DFT results

With rev-vdW-DF2, we obtain for ordered W0.25Mo0.75Te2 (space group Imm2) a volume of 25.4 Å³/atom.
Experimentally, unstrained BaO3Ti (Pm-3m) has a band gap of 3.41 eV (thermal gap from high-temperature equilibrium conductivity (above 600 C), conductivity minimum vs PO2). With r2SCAN, we obtain for cubic BaO3Ti (space group Pm-3m) (on the lattice of PbTiO3) a calculated smallest direct gap of 2.324 eV.
With PBEsol, we obtain for ordered Ga0.5Al0.5N (space group P3m1) (-1% uniaxial strain along [1-100]) a volume of 10.9 Å³/atom.
With RPBE, we obtain for Hf2Pd (space group I4/mmm) a formation energy of -0.51 eV/atom.
With PBEsol, we obtain for Ge5Sn (space group P2/m) a calculated band gap of 0.00 eV.
When Fe3Pt (Cu3Au type, Pm-3m) is measured, the ordered moment is 2.7 μB (for Fe, 4.2 K, atomically ordered). Calculations on Fe3Pt (space group P2/m) with optB88-vdW yield a density of states within about 0.2 eV of the Fermi level of 0.734 states/eV per atom, a mean Fermi velocity of 3.588 10⁵ m/s, a spin polarisation near the Fermi level of -56.88 % and a largest spin moment on one atom of 2.766 μB.
Calculations on zinc-blende BeSe (space group F-43m) with LDA yield a static dielectric constant of 7.7.
With HSE06@PBE, we obtain for a two-dimensional structure of MoO3 (+1% biaxial strain in its plane) a calculated band gap of 3.40 eV.
Calculations on ordered PbZr0.5Ti0.5O3 (space group Pmm2) with r2SCAN+rVV10 (remark: doubtful) yield a hole mass (harmonic mean over directions) of 0.578 m_e.
With PBEsol, we obtain for O8Ti3W (space group Cmmm) (remark: doubtful: it includes the strain energy of another functional's geometry) a formation energy of -2.81 eV/atom.
With PBE, we obtain for NbO3Pb (space group Pm-3m) a volume of 13.6 Å³/atom.
With PBE0@PBE, we obtain for Ba2CdO3 (space group C2/c) (on the lattice of Ba2ZnO3) a calculated smallest direct gap of 4.551 eV.
Calculations on CoZnTe2 (space group P3m1) with PBEsol yield a net magnetic moment of 0.50 μB/atom.
With LDA, we obtain for BiPt (space group Pm-3m) (remark: doubtful: it includes the strain energy of another functional's geometry) a formation energy of 0.01 eV/atom.
As measured, AgTaO3 (R3c) has a volume of 12.10 Å³/atom (diffraction). With PBEsol, we obtain for AgTaO3 (space group R-3c) a volume of 12.0 Å³/atom.
With PBEsol, we obtain for Co6MoTa (space group P4/mmm) (at 10 GPa) a change in volume of -3.226 %.
Calculations on Co3FeMnNi3 (space group P-4m2) with vdW-DF yield a net magnetic moment of 1.41 μB/atom.
Calculations on Nb2S6Sn (space group P-3m1) (on the lattice of SnPt2S6) with PBE yield a density of states within about 0.2 eV of the Fermi level of 0.598 states/eV per atom.
Calculations on a two-dimensional structure of ordered Sn0.5Ge0.5S (on the lattice of SnGeSe2) with r2SCAN yield a calculated smallest direct gap of 2.078 eV.
With PBEsol, we obtain for Au3Na4 (space group Cmmm) (-0.5% biaxial strain in the (001) plane) a density of states within about 0.2 eV of the Fermi level of 0.255 states/eV per atom, an energy relative to the unstrained cell of 0.309 meV/atom and a mean in-plane stress, positive in tension of -0.447 GPa.
Calculations on NaPd2 (space group P6_3/mmc) with PBE yield a volume of 18.4 Å³/atom.
Experiment gives unstrained Cu3Pd (Fm-3m) a band gap of 0 eV (a metal, no gap). With PBEsol, we obtain for L12 Cu3Pd (space group Pm-3m) (+1% biaxial strain in the (001) plane) a calculated band gap of 0.00 eV.
Calculations on Sr2HfTiO6 (space group Amm2) with PBE yield a mean electron effective mass of 2.28 m_e.
With PBE, we obtain for C2SiTi3 MAX phase (+1.5% biaxial strain in the (11-20) plane, other dimensions held) a mean distance to the nearest neighbour of 2.226 Å, a shortest distance from C to its first shell of neighbours of 2.101 Å and a longest distance from C to its first shell of neighbours of 2.219 Å.
Calculations on BaO6PbTi2 (space group P4mm) with PBEsol yield a formation energy of -2.81 eV/atom.
Calculations on LaNbO8TaY (space group P2) with PBEsol yield a formation energy of -3.31 eV/atom.
With r2SCAN, we obtain for LuInTa2O8 (space group P2) a lattice constant a of 4.930 Å, a lattice constant b of 5.765 Å, a lattice constant c of 5.186 Å, a density of 8.790 g/cm³, a mean distance to the nearest neighbour of 1.964 Å and a β of the conventional cell of 92.17 °.
Measurements on unstrained TeZn (zincblende, F-43m) find a density of 5.65 g/cm³ (300 K). With PBEsol, we obtain for TeZn (space group P6_3mc) (+1% uniaxial strain along [0001]) a lattice constant a of 4.266 Å, a lattice constant c of 14.16 Å, a density of 5.746 g/cm³, a mean distance to the nearest neighbour of 2.623 Å, a shortest distance from Zn to its first shell of neighbours of 2.623 Å and a longest distance from Zn to its first shell of neighbours of 2.641 Å.
Calculations on GaIr2Sb (space group P-6m2) (+3% shear strain between [11-20] and [1-100]) with PBE yield a density of states within about 0.2 eV of the Fermi level of 0.400 states/eV per atom, a mean Fermi velocity of 7.265 10⁵ m/s, an energy relative to the unstrained cell of 1.915 meV/atom and a shear stress of 1.092 GPa.
Calculations on RbLiGe2Cl6 (space group P4/mmm) (at 3 GPa) with PBE yield a volume of 26.2 Å³/atom.
With rSCAN, we obtain for hexagonal close-packed Ni (remark: doubtful: it includes the strain energy of another functional's geometry) an energy relative to the fcc structure of 48.02 meV/atom.
Calculations on ordered Hg0.5Zn0.5Se (space group P3m1) (P3m1 order with 12% unlike pairs) with PBEsol yield an energy relative to the P3m1 order with 25% unlike pairs of -1.168 meV/atom.